Calculated properties

crystal & space group & functional & remark & top optical phonon [cm⁻¹] & observed \\
\hline
BeGeF4 & P21/m & HSE06+D3 & without LO-TO splitting & 862 & - \\
wolframite InTaO4 & P2/c & r²SCAN & without LO-TO splitting & 821 & highest zone-centre phonon = 829 cm⁻¹ (powder, Raman scattering) \\
Ba$_2$MoO$_6$Ta & Fm$\bar{3}$m & PBE+U & without LO-TO splitting & 782 & - \\
Li$_2$MgO$_4$Si & I$\bar{4}$2m & r²SCAN & without LO-TO splitting & 880 & - \\
B$_2$MgO$_4$ & Ama2 & r²SCAN & without LO-TO splitting & 1176 & - \\
Ca$_2$O$_8$Zr$_3$ & Pm & r²SCAN & without LO-TO splitting & 776 & - \\
CsF$_6$P & R$\bar{3}$m & r²SCAN+rVV10 & without LO-TO splitting & 811 & - \\
As2SeS2 & Cmc21 & r²SCAN+rVV10 & without LO-TO splitting & 380 & - \\
NaCaBi & F-43m & r²SCAN+rVV10 & without LO-TO splitting & 169 & - \\
As8P8Te4 & P-1 & r²SCAN & without LO-TO splitting & 450 & - \\
AcBa$_2$NbO$_6$ & P2$_1$/c & r²SCAN & without LO-TO splitting & 745 & - \\
C$_6$Cs$_2$MgN$_6$Ru & Fm$\bar{3}$m & r²SCAN+rVV10 & without LO-TO splitting & 2218 & - \\
Ag$_2$GeS$_3$ & Cmc2$_1$ & r²SCAN & without LO-TO splitting & 415 & - \\
BeCO$_3$ & Ama2 & HSE & without LO-TO splitting & 1732 & - \\
BeFO$_3$P & R3 & r²SCAN & without LO-TO splitting & 1316 & - \\
AsCdClO$_2$ & P1 & HSE06+D3 & without LO-TO splitting & 771 & - \\